Computed values

formula; symmetry; system; expt.; functional; remark; result
Al2GaP3; Cc; -; -; DD-PBE0; -; calculated lowest direct band-gap energy E_dir 2.533 eV
Ba2LaTaO6; R-3; -1.5% biaxial strain in the (11-20) plane, other dimensions held; -; SevenNet-l3i5 (machine-learned potential); doubtful: the cells may differ in a second way, such as a distortion that only some of them made, so their differences needn't come from the stated change; "elastic strain energy 5.777 meV/atom; ⟨σ∥⟩ (tension positive) -3.980 GPa"
Mn13Co2; C2/m; at 7.5 GPa; -; DFT (PBEsol); doubtful; cell volume per atom 10.1 Å³/atom
Al3Zn2AuY3; P-62m; -; -; HSE06 hybrid DFT; doubtful: it includes the strain energy of another functional's geometry; ΔEf -0.65 eV/atom
C22H14; P-1; -; a = 6.266, b = 7.775, c = 14.53 Å (single crystal, 300 K, single-crystal XRD, on the paper's own axes); HSE06+D3; doubtful: two programs disagree under rVV10; lattice constant b 7.804 Å
WZrN2; P-6; -1% (0001) biaxial strain; -; r2SCAN meta-GGA; -; strain along the (0001) plane normal 0.537 %
PtRe3; Pm-3m; -; -; HSE06 hybrid DFT; doubtful: it includes the strain energy of another functional's geometry; ΔEf -0.10 eV/atom
Fe2CrCSn; P4/mmm; -; -; MGGAC; -; total magnetic moment per atom 1.19 μB/atom
MgC2 (magnesium dicarbide); P42/mnm; +3% (100) biaxial strain; -; HSE06 hybrid DFT; -; "calculated lowest direct band-gap energy E_dir 4.032 eV; elastic strain energy 5.373 meV/atom; ⟨σ∥⟩ (tension positive) 2.230 GPa"
MgBaPH; P4/nmm; -; -; DFT (PBEsol); -; conduction-band effective mass 0.64 m0
TiPt8; I4/mmm; -2% uniaxial strain along [110]; unstrained TiPt8 (I4/mmm): volume = 14.96 Å³/atom (diffraction); DFT (PBEsol); -; cell volume per atom 14.8 Å³/atom
Pd3MnTi4; P4/mmm; -; -; LDA (VWN); -; electronic density of states near the Fermi level (within about 0.2 eV) 1.089 states/eV per atom
V2Re2Se5Te3; P3m1; -; -; TM; doubtful: it includes the strain energy of another functional's geometry; ΔEf -0.32 eV/atom
In4BiAs2Sb; P-4m2; -; -; MACE-MPA-0 (machine-learned potential); without LO-TO splitting; highest optical phonon frequency at Γ 189 cm^-1
BaRbP; F-43m; -; -; PET-OMAD-S (machine-learned potential); -; cell volume per atom 38.1 Å³/atom
Ag3Mo5; Cmm2; -; -; MS0; doubtful: it includes the strain energy of another functional's geometry; ΔEf 0.27 eV/atom